PBE+D3(BJ) run on tetragonal Bi1 La4 Sb1 (I4mm) finished: DOS near EF (about ±0.4 eV) = 1.105 states/eV per atom
DFT-PBEsol run on orthorhombic In1 Pt1 Sn1(010) slab (Pmmn), 9.1 Å film finished: average nearest-neighbor distance = 2.715 Å, distance between the top and bottom atomic planes of the slab = 7.226 Å, minimum atomic pair distance r_min = 2.634 Å
PBE+D3 run on ordered In0.5Ga0.5Se, neutral vacant Se site (Vac(Se)) (next to 3 In) in a sheet, under +2% of biaxial strain in its plane, 36-atom cell, from the pure elements (remark: doubtful: it includes the strain energy of another functional's geometry) finished: formation enthalpy = 1.90 eV
r²SCAN+rVV10 run on orthorhombic C (Fmmm), atomically thin sheet, 1 layer finished: energy of cleavage = 0.36 J m⁻²
DFT-PBE run on monoclinic ordered Mg0.4Cd0.6Se0.2Te0.8 (Cm) finished: directional harmonic mean hole mass ⟨1/mh*⟩⁻¹ = 0.505 m_e
rVV10 run on W4Se5Te3 (Cm), Nb substituting for W (site 1 of 4), 1 in 8 finished: unit-cell edge length a = 27.70 Å, unit-cell edge length b = 3.467 Å, lattice parameter c = 6.000 Å, mean dopant–neighbour distance over the 6 closest atoms = 2.626 Å, relative variation of the volume per atom = 0.592 %
rev-vdW-DF2 run on Pt2S2SeTe (P3m1), neutral Se-on-Te antisite, 24-atom cell finished: DOS near EF (about ±0.4 eV) = 0.248 states/eV per atom
DFT (r2SCAN) run on rhombohedral Ge1 Sb2 Se4(11-20) slab (R-3m), 9.6 Å film (remark: doubtful: the cell's symmetry or starting geometry may have kept it from a lower structure) finished: WF = 4.97 eV
DFT-PBEsol run on trigonal Co3 Ir1 Ru2(10-10) slab (P-3m1), 6.8 Å film finished: DOS near EF (about ±0.2 eV) = 1.390 states/eV per atom, electron spin polarization in an energy window around EF = -31.40 %, highest spin moment of any atom = 1.768 Bohr magnetons
rSCAN run on orthorhombic ordered Sn0.5Si0.5O2 (Cmmm), neutral Sn on the Si site (Sn(Si)), under +0.8% of biaxial strain in the (001) plane ({001} on the underlying tetragonal axes), 24-atom cell, from the pure elements (remark: doubtful: it includes the strain energy of another functional's geometry) finished: formation enthalpy = 2.72 eV
HSE06@PBE run on low quartz (SiO2), (0001)-oriented surface, 7.4 Å film finished: computed minimum direct energy gap = 5.359 eV [experiment: bulk SiO2 (P42/mnm): optical gap = 8.75 eV (single crystal, 290 K, optical absorption threshold)]
PET-OMAD-S (machine-learned potential) run on rhombohedral C1 Ge4 Si3 (R3m), Sn dopant on a Si site (Sn(Si)) (site 1 of 3), 1 in 12 finished: substitution energy = -0.76 eV